Computed values

[MACE-MPA-0 (machine-learned potential)] TiTaRuCu intermetallic (F4̄3m, No. 216), 6 GPa (remark: without LO-TO splitting): ω_max(Γ) = 229 cm⁻¹
[PBEsol] ordered Mg₀.₇₅Zn₀.₂₅S₀.₇₅Se₀.₂₅ (Pmm2, No. 25), biaxially strained by -3% in the (001) plane, cell otherwise fixed (remark: without LO-TO splitting): ω_max(Γ) = 388 cm⁻¹
[SevenNet-0 (machine-learned potential)] ordered SnGe₀.₅Si₁.₅N₄ (Pm, No. 6) (remark: without LO-TO splitting): ω_max(Γ) = 886 cm⁻¹
[PET-OMat-S (machine-learned potential)] Ca₃AsSb (Pm3̄m, No. 221), uniaxially strained by +1.2% along [110] (remark: without LO-TO splitting): ω_max(Γ) = 303 cm⁻¹
[PBE] chalcopyrite zinc germanium arsenide (remark: without LO-TO splitting): ω_max(Γ) = 256 cm⁻¹; vs measured: highest zone-centre phonon 276 cm⁻¹ (room-temperature micro-Raman)
[PET-MAD-S 1.6+D3(BJ) (machine-learned potential)] rhombohedral GaLaO3 (R-3c) (remark: without LO-TO splitting): ω_max(Γ) = 716 cm⁻¹
[CHGNet 0.3.0+D3(BJ) (machine-learned potential)] rhombohedral BTO (remark: without LO-TO splitting): ω_max(Γ) = 536 cm⁻¹; vs measured: highest zone-centre phonon 522 cm⁻¹ (single crystal, Raman scattering)
[LDA] HgZnTe2 (P-4m2) (remark: without LO-TO splitting): ω_max(Γ) = 181 cm⁻¹
[PBE] TlGaPAs (Pmm2) (remark: without LO-TO splitting): ω_max(Γ) = 291 cm⁻¹
[PBEsol] rubidium iodide (Pm3̄m, No. 221), same cell size and shape as KI (remark: without LO-TO splitting): ω_max(Γ) = 80 cm⁻¹; vs measured: RbI (Fm-3m): highest zone-centre phonon 76 cm⁻¹ (film, far-infrared transmission)
[PBE] lithium iron fluoride Li₄FeF₇ (F4̄3m, No. 216) (remark: without LO-TO splitting): ω_max(Γ) = 641 cm⁻¹
[MACE-MPA-0 (machine-learned potential)] Mn₂AsCl (P6̄m2, No. 187) (remark: without LO-TO splitting): ω_max(Γ) = 223 cm⁻¹